Calculated properties

With DFT-PBEsol, we obtain for WC-type NNb (P-6m2) a ΔHf of -1.37 eV/atom. In experiments on NNb (phase not stated), the formation enthalpy is -56.2 kcal/mol (298 K). With DFT-PBEsol, we obtain for Ag12SbSn3 (Pmm2) a ΔHf of -0.04 eV/atom. Calculations on Cu7In4Ni (P-3m1) with AM05 yield a ΔHf of 0.01 eV/atom. Calculations on Ge4S2SeTe (Pm) with DFT-r2SCAN (remark: doubtful: it includes the strain energy of another functional's geometry) yield a ΔHf of -0.14 eV/atom. Calculations on cubic perovskite CdF3K with BLYP yield a ΔHf of -2.59 eV/atom. Calculations on GaSi (P63mc) with DFT-PBEsol yield a ΔHf of 0.30 eV/atom. Calculations on Sr4Fe2O7 (Cmce) with PBE+U yield a ΔHf of -2.61 eV/atom. With DFT-PBEsol, we obtain for PbLaScO4 (I4mm) a ΔHf of -2.81 eV/atom. With PET-OMat-S (machine-learned potential), we obtain for BiCu2InSb2 (R3m) a ΔHf of 0.07 eV/atom. Calculations on ordered MgS0.25Se0.75 (Pm) with PET-MAD-S 1.6+D3(BJ) (machine-learned potential) yield a ΔHf of -1.53 eV/atom. Calculations on Ga5AlN5Sb (P3m1) with vdW-DF (remark: doubtful: it includes the strain energy of another functional's geometry) yield a ΔHf of -0.53 eV/atom. With SevenNet-0 (machine-learned potential), we obtain for MnS5Zn4 (P3m1) (20% unlike-species pairs, P3m1 ordering) a ΔHf of -0.76 eV/atom. Calculations on CdZn3S4 (P3m1) with DFT-PBEsol yield a ΔHf of -0.74 eV/atom. With PET-OMat-S (machine-learned potential), we obtain for Ag3In5 (Amm2) a ΔHf of 0.02 eV/atom. Calculations on GaO3Y (C2/m) with TPSS (remark: doubtful: it includes the strain energy of another functional's geometry) yield a ΔHf of -2.67 eV/atom. Calculations on AgAuBr2 (R-3m) with DFT-PBEsol yield a ΔHf of -0.10 eV/atom. Calculations on TiWNi2Si4 (P2/m) with DFT-PBE yield a ΔHf of -0.34 eV/atom. Calculations on PtWSe4 (P2/m) with r2SCAN+rVV10 (remark: doubtful: it includes the strain energy of another functional's geometry) yield a ΔHf of -0.25 eV/atom. With DFT-PBE, we obtain for CaCl6Sr2 (I4/mmm) a ΔHf of -2.30 eV/atom. With SevenNet-l3i5 (machine-learned potential), we obtain for O6Pb2SnTi (P4/mmm) a ΔHf of -1.82 eV/atom. Calculations on S4SnTi (P-3m1) with PBE+D3(BJ) yield a ΔHf of -0.95 eV/atom. Calculations on CrMnP2 (P-3m1) with DFT-PBE yield a ΔHf of -0.51 eV/atom. Calculations on CGeSi (P3m1) with PET-OMAD-S (machine-learned potential) yield a ΔHf of 0.33 eV/atom. Calculations on MnS2Zn (Cm) with PET-OMat-S (machine-learned potential) yield a ΔHf of -0.68 eV/atom. With SevenNet-l3i5 (machine-learned potential), we obtain for Mn3NiN (P-4m2) (remark: doubtful) a ΔHf of -0.20 eV/atom. Calculations on CdMgO4Zn2 (Pmm2) with DFT-PBE yield a ΔHf of -1.54 eV/atom. Calculations on an isolated sheet of Se2Ta with SevenNet-0 (machine-learned potential) yield a ΔHf of -0.83 eV/atom. Calculations on AgCu2Sb (F-43m) with DFT (LDA) yield a ΔHf of 0.26 eV/atom. With DFT-r2SCAN, we obtain for TaS (P-6m2) a ΔHf of -0.79 eV/atom. Calculations on ordered AlP0.5Sb0.5 (R3m) with PW91 yield a ΔHf of -0.35 eV/atom. Calculations on calcite-type BFeO3 with DFT-PBE yield a ΔHf of -1.79 eV/atom. With DFT (LDA), we obtain for gamma-GaSe a ΔHf of -0.57 eV/atom. As measured, GaSe (P-6m2) has a formation enthalpy of -159 kJ/mol (298 K).